When CdZnGa₄O₈ [#216] (pressure: 20 GPa) is calculated with r2SCAN, the calculated minimum direct band gap is 3.178 eV.
We ran HSE06@PBE on Na₂Be₃S₄ [#187] (under biaxial strain of +2.4% in the (0001) plane) and found that its calculated minimum direct band gap is 3.545 eV.
When Cs₂Ge₂Cl₃I₃ [#115] (lattice parameters set to Cs₂Sn₂Cl₃I₃ values) is calculated with HSE06@PBE, the calculated minimum direct band gap is 1.511 eV.
We ran PBE+D3(BJ) on NaLuS₂ (sodium lutetium sulfide) [#166] (uniaxially strained by +4.5% along [1-100]) and found that its calculated minimum direct band gap is 3.176 eV.
We ran PBEsol on PbAs₂O₆ [#162] (lattice parameters set to HgAs₂O₆ values) and found that its calculated minimum direct band gap is 2.258 eV.
In experiments on BN (hexagonal (layered), P63/mmc), the smallest direct gap is 6.42 eV (film, 300 K, photocurrent excitation spectroscopy). We ran GW (G0W0 from PBE) on wurtzite boron nitride (under biaxial strain of +1.5% in the (0001) plane) and found that its calculated minimum direct band gap is 10.02 eV.
In the lab, ZrO2 (tetragonal, P42/nmc) shows a smallest direct gap of 5.87 eV (film, nanostructure, 5 nm layers in Al2O3 nanolaminate, Al2O3 absorption subtracted, optical transmission and reflection). We ran GW (G0W0 from PBE) on t-zirconium oxide (under biaxial strain of -2.4% in the (001) plane) and found that its calculated minimum direct band gap is 5.859 eV.
When Hf₃ZrS₈ [#12] is calculated with GLLB-SC, the calculated minimum direct band gap is 1.782 eV.
In the lab, WMoS2Se2 (alloy, P63/mmc) shows an optical gap of 1.74 eV (nanostructure, UV-Vis absorbance). When WMoS₂Se₂ [#6] is calculated with r2SCAN+rVV10, the calculated minimum direct band gap is 1.407 eV.
When CaMg₂Sb₂ [#164] (uniaxially strained by +1% along [11-20]) is calculated with PBE, the calculated minimum direct band gap is 1.306 eV.
When Ba₂ScNbO₆ [#123] is calculated with PBEsol, the calculated minimum direct band gap is 0.696 eV.
We ran BLYP on calcite-type scandium orthoborate and found that its calculated minimum direct band gap is 4.151 eV.
We ran HSE06@PBE on AlBN₂ [#38] and found that its calculated minimum direct band gap is 4.545 eV.
Measurements on LaLuO3 (perovskite, Pnma) find an optical gap of 5.6 eV. When LaLuO₃ (lanthanum lutetium oxide) [#164] is calculated with HSE06, the calculated minimum direct band gap is 5.612 eV.
When Al0.5Ga1.5O3 (alloy, monoclinic beta, C2/m) is measured, the band gap is 5.15 eV (film, XPS energy loss onset). We ran HSE06@PBE on AlGa₃O₆ [#8] and found that its calculated minimum direct band gap is 4.648 eV.
We ran HSE06 on ZrTiS₄ [#164] (+3.6% [0001]/[1-100] shear strain) (remark: doubtful: the step to a band edge, which was taken from another method's bands, may not hold here) and found that its calculated minimum direct band gap is 1.037 eV.
Experiment gives In5P3As2 (alloy, F-43m) a band gap of 0.93 eV (film, 4 K, photoluminescence). We ran PBEsol on In5P3As2 [Cm] (-1% uniaxial strain along [001]) (remark: doubtful: the gap is so narrow that the bands may be crossed or inverted) and found that its calculated minimum direct band gap is 0.089 eV.
We ran revPBE on Ag2LiCl2Br [P3m1] (+3% biaxial strain in the (0001) plane, other dimensions held) and found that its calculated minimum direct band gap is 1.897 eV.
When a 2D sheet of WS₂ (tungsten disulphide) is calculated with GLLB-SC, the calculated minimum direct band gap is 2.689 eV.
We ran HSEsol on Li2H6SeSO10 [P1] (-0.8% biaxial strain in the (010) plane) and found that its calculated minimum direct band gap is 6.067 eV.
When Pb8Cd2S5Te5 [Cm] (+2% uniaxial strain along [100], other dimensions held) is calculated with PBE, the calculated minimum direct band gap is 0.974 eV.
When In4SeS3 [Pm] (+2.4% shear strain between [001] and [010]) is calculated with HSE03, the calculated minimum direct band gap is 1.990 eV.
We ran HSE06@PBE on Sr2SnZrO6 [P4/mmm] and found that its calculated minimum direct band gap is 4.769 eV.
When CdTeO4 [F-43m] (at 1.5 GPa) is calculated with PBE0, the calculated minimum direct band gap is 4.333 eV.